Simulation summary

Calculations on ZrTiSi4 [No. 22] with PBEsol yield a resistivity at 300 K of 13 μΩ cm.
In experiments on unstrained AuIn2 (Fm-3m), the resistivity is 8 μΩ cm (295 K, quoted from Jan et al.). With PBEsol, we obtain for fluorite-type AuIn2 (under uniaxial strain of +1% in the [110] direction) a resistivity at 300 K of 8 μΩ cm.